## Ta2O5 (Cmmm), -1% biaxial strain in the (100) plane
DFT-PBEsol results
average volume per atom: 13.7 Å^3/atom
expt.: unstrained Ta2O5 (Pmmm): volume 12.73 Å³/atom (diffraction)

## ZrTiN2 (P-6m2)
AM05 results
average volume per atom: 10.5 Å^3/atom